First-principles data

Crystal  Symmetry  Functional  Volume [Å³/atom]  lab value
Sr3CrN3  Cmcm  DFT (r2SCAN)  18  -
Li6Hf2ZrN6  P-31m  DFT (r2SCAN)  10  -
HoPr2K3S6  C2/m  r2SCAN+rVV10  27  -
C15H12Cl2N2O2  P-1  r2SCAN+rVV10  10  -
MgCuAu2  Fm-3m  DFT (r2SCAN)  16  -
Ni5Cr  Cmmm  DFT (r2SCAN)  11  -
SnPt3La  P4mm  DFT (r2SCAN)  21  -
GaCdCl5  C2/c  r2SCAN+rVV10  27  -
InAgBa2  P4/mmm  DFT (r2SCAN)  37  -
Ag3La3Sb4  I-43d  r2SCAN+rVV10  26  -
Al3La  Cmcm  DFT (r2SCAN)  23  -
TlLi2KF6  R3  DFT (r2SCAN)  13  -
Zr6GeAs3P2  C2/m  DFT (r2SCAN)  20  -
NpScLaO6  P-31c  DFT (r2SCAN)  15  -
ZrTe4Cl6  P-1  r2SCAN+rVV10  32  -
Ta2Nb4W  P-1  DFT (r2SCAN)  18  -
C26H20N2O2S4  P-1  r2SCAN+rVV10  10  -
SrBaGeSe4  P21/m  r2SCAN+rVV10  30  -
ScZr2Pd2  P4/mbm  DFT (r2SCAN)  20  -
Sn4Zn3AuSr2  P-4m2  DFT (r2SCAN)  25  -
NpBi2PbO8  Cmmm  DFT (r2SCAN)  16  -
YNiBi2  P4/nmm  DFT (r2SCAN)  24  -
SnPd4Sc3  P4/mmm  DFT (r2SCAN)  18  -
NdK2P2S7  P21/c  r2SCAN+rVV10  25  volume = 25.19 Å³/atom (diffraction)
Cd4O3F  Pmn21  DFT (r2SCAN)  17  -
TbH3  P-3c1  DFT (r2SCAN)  10  -
LuKGeSe3  P21/m  r2SCAN+rVV10  28  -
SnIn3Rh4  I4/mmm  DFT (r2SCAN)  17  -
SrMg3Ni  Pm-3m  DFT (r2SCAN)  25  -
Hg11Ga4As4Br16  C2/m  r2SCAN+rVV10  32  volume = 31.84 Å³/atom (diffraction)
IrNiNaF6  P-31c  r2SCAN+U  13  -
HfZr3Co8  R3m  DFT (r2SCAN)  14  -